{"formula": "InGaP₂", "sg": "P3m1, trigonal", "case": "under biaxial strain of +4.5% in the (0001) plane", "xc": "PBE", "lattice parameter a [Å]": 4.224, "length of lattice vector c [Å]": 13.12, "mass density [g/cm³]": 4.039, "avg. NN distance r_NN [Å]": 2.487, "shortest In nearest-neighbour distance [Å]": 2.579, "longest In bond length in the first coordination shell [Å]": 2.591}
{"formula": "ZrTiN2", "sg": "R-3m", "case": "-1% biaxial strain in the (0001) plane", "xc": "PBEsol", "lattice parameter a [Å]": 3.077, "length of lattice vector c [Å]": 15.29, "mass density [g/cm³]": 6.640, "avg. NN distance r_NN [Å]": 2.160, "shortest Zr nearest-neighbour distance [Å]": 2.243, "longest Zr bond length in the first coordination shell [Å]": 2.243}
{"formula": "Pb₃ZrTi₂O₉", "sg": "Cmm2, orthorhombic", "case": "at p = 2.5 GPa", "xc": "PBE", "lattice parameter a [Å]": 5.606, "mass density [g/cm³]": 7.770, "avg. NN distance r_NN [Å]": 2.025, "longest Zr bond length in the first coordination shell [Å]": 2.094}
{"formula": "Ga₃Al₂As₄Sb", "sg": "R3m, rhombohedral", "case": "under biaxial strain of +0.8% in the (0001) plane", "xc": "PBEsol", "lattice parameter a [Å]": 4.107, "length of lattice vector c [Å]": 49.76, "mass density [g/cm³]": 4.692, "avg. NN distance r_NN [Å]": 2.473, "shortest Al nearest-neighbour distance [Å]": 2.469, "longest Al bond length in the first coordination shell [Å]": 2.662}
{"formula": "Fe6CoPt", "sg": "P4/mmm", "case": "-2% uniaxial strain along [110]", "xc": "PBE", "lattice parameter a [Å]": 4.084, "length of lattice vector c [Å]": 5.878, "mass density [g/cm³]": 9.980, "avg. NN distance r_NN [Å]": 2.494, "shortest Co nearest-neighbour distance [Å]": 2.471, "longest Co bond length in the first coordination shell [Å]": 2.471}
{"formula": "WMoN₂", "sg": "Imm2, orthorhombic", "case": "under biaxial strain of -1.6% in the (010) plane", "xc": "r2SCAN", "lattice parameter a [Å]": 2.806, "lattice constant b [Å]": 11.56, "length of lattice vector c [Å]": 4.872, "mass density [g/cm³]": 12.93, "avg. NN distance r_NN [Å]": 2.166, "shortest Mo nearest-neighbour distance [Å]": 2.176}
{"formula": "Hf₂NbO₆", "sg": "P-3m1, trigonal", "case": "ε_[1-100] = +1.5%, uniaxial", "xc": "PBEsol", "lattice parameter a [Å]": 3.560, "length of lattice vector c [Å]": 8.649, "mass density [g/cm³]": 9.646, "avg. NN distance r_NN [Å]": 2.155, "shortest Nb nearest-neighbour distance [Å]": 2.147, "longest Nb bond length in the first coordination shell [Å]": 2.168}
{"formula": "AgBiGe₂P₄", "sg": "I-4, tetragonal", "case": "under biaxial strain of +2% in the (001) plane", "xc": "PBE", "lattice parameter a [Å]": 6.114, "length of lattice vector c [Å]": 10.32, "mass density [g/cm³]": 5.043, "avg. NN distance r_NN [Å]": 2.448, "shortest P nearest-neighbour distance [Å]": 2.365, "longest P bond length in the first coordination shell [Å]": 2.823}
{"formula": "Ga₃AlO₆", "sg": "Cm, monoclinic", "case": "under biaxial strain of -0.5% in the (001) plane", "xc": "PBEsol", "lattice parameter a [Å]": 12.09, "lattice constant b [Å]": 2.991, "length of lattice vector c [Å]": 5.792, "mass density [g/cm³]": 5.426, "avg. NN distance r_NN [Å]": 1.854, "shortest Ga nearest-neighbour distance [Å]": 1.833}
{"formula": "hexagonal-diamond Ge", "sg": "P6₃/mmc, hexagonal", "xc": "PBEsol", "lattice parameter a [Å]": 4.006, "length of lattice vector c [Å]": 6.606, "mass density [g/cm³]": 5.254, "avg. NN distance r_NN [Å]": 2.458, "shortest Ge nearest-neighbour distance [Å]": 2.458, "longest Ge bond length in the first coordination shell [Å]": 2.473, "experiment": "Ge (P63/mmc): a = 3.986, c = 6.577 Å (nanostructure, synchrotron X-ray diffraction); Ge (diamond cubic, Fd-3m): density = 5.36 g/cm³"}
{"formula": "BaSnO₃", "sg": "Imma, orthorhombic", "case": "Imma input geometry", "xc": "PBEsol", "lattice parameter a [Å]": 5.831, "lattice constant b [Å]": 8.247, "length of lattice vector c [Å]": 5.831, "mass density [g/cm³]": 7.202, "avg. NN distance r_NN [Å]": 2.230, "d_min(Sn–any atom) [Å]": 2.062, "experiment": "BaSnO3 (Pm-3m): density = 7.24 g/cm³"}
{"formula": "ScCo₃B₂", "sg": "P6/mmm, hexagonal", "xc": "PBE", "lattice parameter a [Å]": 4.898, "length of lattice vector c [Å]": 2.957, "mass density [g/cm³]": 6.577, "avg. NN distance r_NN [Å]": 2.176, "shortest Co nearest-neighbour distance [Å]": 2.046, "longest Co bond length in the first coordination shell [Å]": 2.046, "experiment": "a = 4.889, c = 2.977 Å (diffraction)"}